Simulation summary

## IrP<sub>2</sub> (iridium diphosphide) (C2/c, no. 15), wavelength: 630, thickness: 600, diameter: 10, bias: 0.5, gap: HSE06, bands: semilocal
HSE06, with r2SCAN's spin-orbit correction results
calculated photodiode band gap: 1.10 eV

## GaSn<sub>2</sub>VO<sub>6</sub> (R3, no. 146)
DFT-r2SCAN results
calculated energy gap: 0.35 eV

## Ag<sub>3</sub>Ir<sub>5</sub>S<sub>9</sub> (C2/m, no. 12)
DFT-HSE06 results
bandgap calculated with spin–orbit coupling (SOC): 1.79 eV
ρ: 8.13 g/cc
signed distance to the hull of all other phases (positive above): 48 meV/atom

## L12 Pd3Pt (Pm-3m)
DFT-r2SCAN results
largest local moment: 0.42 μ_B
magnetization: 0.29 T
absolute DOS spin polarization at E<sub>F</sub>: 42 %
energy change from FM to the most stable non-FM ordering: 6 meV per magnetic atom

## TiV<sub>2</sub>CN<sub>2</sub> (P6<sub>3</sub>/mmc, no. 194)
DFT-r2SCAN results
ρ: 5.83 g/cc
signed distance to the hull of all other phases (positive above): 99 meV/atom
atomization energy per atom: 6.41 eV/atom
N(E<sub>F</sub>): 0.16 per eV per atom

## Bi<sub>12</sub>Ir<sub>15</sub>Sb<sub>5</sub>S<sub>16</sub> (R3, no. 146)
r2SCAN+rVV10 with the gap of HSE06, with independent particles results
k<sub>film</sub>(248 nm): 2.64
film RI at 248 nm: 2.89

## Ni<sub>3</sub>Ga<sub>4</sub>Ge<sub>4</sub> (P-43m, no. 215)
DFT-r2SCAN results
calculated energy gap: 0.00 eV

## Ba<sub>2</sub>Hg<sub>3</sub>S<sub>2</sub> (P4/nmm, no. 129)
DFT-r2SCAN results
formation enthalpy: -1.32 eV/atom

## K<sub>3</sub>InP<sub>2</sub> (Ibam, no. 72)
DFT-HSE06 results
magnetic moment: 0.00 μ_B/atom

## CdTe<sub>3</sub> (Cc, no. 9), temperature: 600, bands: hse06, carriers: holes, doping: 19
phonons at Γ and the response to a field (r2SCAN+rVV10) results
relative permittivity ε<sub>r</sub> (static, AMSET input): 40.9
effective energy of the polar optical phonons: 12 meV

## AgInS2 (Pna21)
DFT-r2SCAN results
cell volume per atom: 24.6 Å³ per atom
observed: volume 24.22 Å³/atom (diffraction)

## PbTaO3F (P21/c)
DFT-r2SCAN results
ρ: 8.37 g/cc
signed distance to the hull of all other phases (positive above): 53 meV/atom
atomization energy per atom: 6.00 eV/atom

## AlN (aluminum nitride)
G0W0 from r2SCAN results
calculated min. direct gap (G0W0, incl. SOC): 6.41 eV
calculated minimum direct gap minus fundamental gap from G0W0 with spin-orbit coupling: 0.00 eV

## K<sub>2</sub>NiH<sub>4</sub> (I4/mmm, no. 139), temperature: 300
DFT-r2SCAN results
largest principal value of the r2SCAN BTE lattice thermal conductivity tensor at 300 K: 3.89 W/m-K
direction-averaged phonon thermal conductivity of the isotopically pure crystal at 300 K from the Boltzmann transport equation with r2SCAN: 3.94 W/m-K
four-phonon contribution to the total scattering rate of heat-carrying phonons at 300 K (BTE, r2SCAN): 20.0 %
thermal-conductivity-weighted median phonon mean free path at 300 K from r2SCAN BTE calculations: 15.0 nm
r2SCAN phonon thermal conductivity in the a direction at 300 K from Boltzmann transport theory: 3.86 W/m-K
lattice thermal conductivity along the b axis at 300 K (BTE, r2SCAN): 3.86 W/m-K

## GeAs<sub>2</sub>Te<sub>4</sub> (C2/m, no. 12), (20-1) slab
r2SCAN+rVV10 results
surface energy per unit area: 0.27 J/m^2

## RbGeH<sub>3</sub> (germylrubidium) (R3m, no. 160)
r2SCAN+rVV10 results
cell volume per atom: 17.4 Å³ per atom